Simulation summary

- monoclinic Na<sub>2</sub>Mg<sub>2</sub>O<sub>3</sub> (P2<sub>1</sub>/c, #14): DFT (r2SCAN) mass density 2.63 g cm⁻³, decomposition energy (negative if stable) 45 meV/atom, cohesive energy E<sub>c</sub> 4.25 eV per atom
- tetragonal ZrGe<sub>2</sub>O<sub>6</sub> (P4<sub>2</sub>/mnm, #136): DFT (r2SCAN) bulk modulus B 232 GPa
- tetragonal Hf<sub>5</sub>BN<sub>4</sub> (I4/m, #87), point defect V<sub>N</sub><sup>0</sup>, in the nitrogen-rich limit: DFT (r2SCAN) E<sub>f</sub> 3.7 eV
- orthorhombic Ca<sub>7</sub>Rh<sub>20</sub>B<sub>14</sub> (Fmmm, #69): DFT (r2SCAN) atomic volume 13 Å^3/atom [expt.: volume = 13.16 Å³/atom (diffraction)]
- (10-12)-oriented trigonal Cs<sub>3</sub>P<sub>2</sub>I<sub>9</sub> surface (P-3m1, #164): r²SCAN+rVV10 specific surface energy 0.2 J/m^2
- tetragonal GaSiO<sub>3</sub> (P4<sub>3</sub>2<sub>1</sub>2, #96): DFT (r2SCAN) calculated E<sub>g</sub> (direct) 4.20 eV
- Be35IrO36 (P3m1): DFT (r2SCAN) shear elastic modulus 151 GPa, Young's modulus (Y) 368 GPa
- Zr2CoP (P21/m), (10-1) surface: RPBE energy of hydrogen adsorption with the revised Perdew–Burke–Ernzerhof (RPBE) functional -0.76 eV, energy of chlorine adsorption with the revised Perdew–Burke–Ernzerhof (RPBE) functional -2.00 eV, RPBE adsorption energy difference E<sub>ads</sub>(H) − E<sub>ads</sub>(Cl) 1.24 eV
- monoclinic BiNb<sub>3</sub>O<sub>9</sub> (P2<sub>1</sub>/m, #11), carriers: electrons: hybrid DFT (HSE06) m<sub>e</sub>* (HSE06, lightest direction) 0.56 m₀, m<sub>e</sub>* (HSE06, heaviest direction) 3.34 m₀, assured DOS mass m<sub>d</sub>* for electrons from HSE06 1.23 m₀, HSE06 conduction-band complexity factor 2, assured N<sub>v</sub>*K* for electrons (HSE06) 1.3, smallest HSE06-calculated vertical energy difference between the electron band and the next band near the CB edge 0.06 eV
- tetragonal CsLiCl<sub>2</sub> (P4/nmm, #129): DFT (r2SCAN) E<sub>f</sub> -2.2 eV per atom
- orthorhombic Sc<sub>3</sub>Ir<sub>2</sub>Cu (Cmmm, #65): DFT (r2SCAN) E<sub>f</sub> -0.9 eV per atom
- LiNbO3-type ZnTiO<sub>3</sub>, ion: H, by: interstitial, directions: 3: a learned potential (on structures that it relaxed and DFT didn't) ML-potential 3D percolation barrier for interstitial H migration 0.704 eV
- NaBiTe2 (R-3m): r²SCAN+rVV10 net magnetization 0.0 Bohr magnetons per atom
- AlSiCN (P3m1), neutral N vacancy: DFT (r2SCAN) ΔM<sub>tot</sub> per vacancy 1 Bohr magnetons
- rock-salt TbSe (Fm-3m), neutral Se vacancy: r²SCAN+rVV10 (remark: 4f moments left out) ΔM<sub>tot</sub> per vacancy 0.00 Bohr magnetons
- tetragonal MgCdTe<sub>2</sub> (P-4m2, #115), point defect B<sub>i</sub>: r²SCAN+rVV10 binding energy of an extra boron atom to the host lattice -4.43 eV, effective volume of one added boron atom 20.1 Å^3, change in the cell's net magnetic moment due to a single boron interstitial 1 Bohr magnetons